Computed values

Formula; Space group; Case; Theory; Volume [Å³/atom]; experimental value
AlCu; No. 187; [1-100] axis strained uniaxially by -2%; r2SCAN; 13; unstrained AlCu (C2/m): volume = 14.03 Å³/atom (diffraction)